First-principles data

compound  space group  case  method  volume [Å³/atom]  experimental value
Fe12NiPd3  Pm-3m  -  DFT (PBEsol)  12.1  -
tetragonal AlGa4As5  I-4  under biaxial strain of +1.5% in the (001) plane  MACE-MPA-0 (machine-learned potential)  23.9  -
cubic U3As4  I-43d  -  PET-OMat-S (machine-learned potential)  21.9  -
hexagonal CuNb2  P63/mmc  P = 5 GPa  mBEEF  15.2  -
Mg3Hg4Se7  R3m  R3m order with 43% unlike pairs  HSE06 hybrid DFT  28.1  -
tetragonal CuCdO2  I-42d  -  r2SCAN meta-GGA  13.7  -
tetragonal Ga3Ni4Ti  I4/mmm  -  MACE-MPA-0 (machine-learned potential)  12.6  -
monoclinic C16H10HgN4S4  C2  P = 1 GPa  r²SCAN+D4  11.5  C16H10HgN4S4 (C2) at ambient pressure: volume 12.51 Å³/atom (105 K, diffraction)
cubic perovskite TaNaO3  -  -  HSE06 hybrid DFT  12.2  volume 12.15 Å³/atom (diffraction)
tetragonal InGaPAs  I-4m2  -  r2SCAN meta-GGA  24.2  -
orthorhombic Pb2GaAu2  Cmc21  -  DFT (PBEsol)  24.9  -
monoclinic C12H6N2O2S2  P21/c  P = 4 GPa  rVV10  9.7  C12H6N2O2S2 (P21/c) at ambient pressure: volume 11.47 Å³/atom (171 K, diffraction)